Calculations on TiZrBa2O6 [P4mm, #99] with r²SCAN yield a calculated bandgap of 2.11 eV. As measured, TiZrBa2O6 (alloy, Pm-3m) has a band gap of 3.3 eV (diffuse reflectance).
With r²SCAN, we obtain for rhombohedral yttrium oxide fluoride (input structure in space group C2/m) a calculated density of 5.230 g/cm^3, an avg. NN distance r_NN of 2.314 angstrom, a lattice parameter along the a axis of 3.797 angstrom, a unit cell dimension c of 18.90 angstrom and a shortest Y nearest-neighbor distance of 2.262 angstrom. Measurements on it find a density of 5.23 g/cm³ (rhombohedral, powder, X-ray density, X-ray diffraction) and a = 3.797, c = 18.89 Å (rhombohedral, powder, hexagonal axes, X-ray diffraction).
With PBE+D3(BJ), we obtain for AgH4BiO4 [P2/m] an effective mass of electrons of 0.59 m_0.
With AM05, we obtain for RuCoPdSi6 [Imm2] a calculated bandgap of 0.00 eV.
Calculations on Sn2S3Se [P3m1] with PBE yield a direction-averaged hole mass m_h (harmonic mean) of 0.722 m_0.
Calculations on L10 iron palladium (antiferromagnetic order between adjacent (110) planes) with PBE yield a largest on-site spin moment of 2.673 Bohr magnetons. When FePd (P4/mmm) is measured, the ordered moment is 3.01 μB (for Fe, extrapolated from room temperature to 0 K, by neutron diffraction).
Calculations on dicalcium nitride hydride (Ca2NH) [P-3m1, #164] (uniaxial strain ∥ [0001]: -3%, transverse dimensions constant) with PBEsol yield a strain energy of 5.331 meV atom⁻¹ and an axial stress under uniaxial loading (tensile positive) of -3.464 GPa.
Calculations on Pb5Ge3O8 [Cm, #8] (at 1 gigapascals) with GLLB-SC (remark: doubtful) yield a direction-averaged hole mass m_h (harmonic mean) of 2.379 m_0.
Calculations on Pt2Pd2GeV [Pmmm, #47] with LDA yield a density of states N(E) averaged over approximately E_F ± 0.2 eV of 0.777 states/eV per atom.
Calculations on MnCd3ScO6 [R-3c, #167] with PBE+U yield a largest on-site spin moment of 3.960 Bohr magnetons.
Calculations on Sn2ZrHfS8 [Pm, #6] with vdW-DF-cx yield a calculated bandgap of 0.74 eV.
With RPBE, we obtain for RuFe [Pm-3m, #221] (-1% biaxial strain parallel to (001)) a total magnetic moment per atom of 0.00 μB per atom.
Calculations on Ni5CoFe2 [Pmmm, #47] with PBE yield a total magnetic moment per atom of 1.32 μB per atom.
With PBEsol, we obtain for AlGa2In2As5 [Imm2, #44] (+3.6% biaxial strain parallel to (001)) a lattice parameter along the a axis of 4.271 angstrom, a b-axis length of 4.275 angstrom, a unit cell dimension c of 28.11 angstrom, a calculated density of 4.987 g/cm^3, an avg. NN distance r_NN of 2.532 angstrom and a smallest first-neighbour distance of arsenic of 2.500 angstrom.
Calculations on BiSbAs2Cl2 [P-6m2, #187] with PBE+D3(BJ) yield a density of states N(E) averaged over approximately E_F ± 0.2 eV of 0.521 states/eV per atom.
With MS2, we obtain for rock-salt InAs [Fm-3m] a density of states N(E) averaged over approximately E_F ± 0.2 eV of 0.545 states/eV per atom and a ⟨v_F⟩ of 8.341 10⁵ m/s.
Calculations on AlGaN2 [P3m1, #156] with PBE yield a formation energy from the elements of -0.91 eV per atom.
With PBE, we obtain for AlSb [F-43m] (+3% biaxial strain in the (110) plane, other dimensions held) an avg. NN distance r_NN of 2.735 angstrom, a smallest first-neighbour distance of aluminum of 2.735 angstrom and a longest Al–X distance (X = first-shell neighbor) of 2.763 angstrom.
Calculations on BAlAsSb [R3m] with PBE yield a formation energy from the elements of 0.34 eV per atom.
Calculations on PtSSe [P3m1, #156] (ordering with P3m1 symmetry, 38% of pairs unlike) with PBE+D3(BJ) (remark: doubtful: the gap is so narrow that the bands may be crossed or inverted) yield a calculated bandgap of 0.04 eV.
With GFN1-xTB (tight binding), we obtain for PbSi3C4 [P3m1, #156] (+1.5% strain applied along the [11-20] axis) a volume of 12.7 Å^3/atom.
With PBE+D3(BJ), we obtain for platinum disulphide (PtS2) [P-3m1, #164] (-1% strain applied along the [11-20] axis) an average lateral strain of 0.510 %.
With WC, we obtain for Cr2O3 [R-3c] (+1% biaxial strain in the (10-10) plane) a calculated bandgap of 1.52 eV. Experimentally, unstrained Cr2O3 (R-3c) has a band gap of 3.3 eV (mostly optical).
Calculations on Ge3Si [P3m1, #156] with PET-OMAD-S (machine-learned potential) yield a volume of 22.0 Å^3/atom.